## MnWO4 (space group P2/c)
DFT (r2SCAN) results
volume per atom: 11 Å^3/atom
observed: volume 11.53 Å³/atom (diffraction)

## Hg$_2$C (space group Fm$\bar{3}$m)
hybrid DFT (HSE06) results
volume per atom: 18 Å^3/atom

## LaBi2O4Cl (space group P4/mmm)
CHGNet 0.3.0 (machine-learned potential) results
volume per atom: 18 Å^3/atom

## Pb$_2$Cd$_2$S$_3$Te (space group Amm2)
SG4 results
volume per atom: 30 Å^3/atom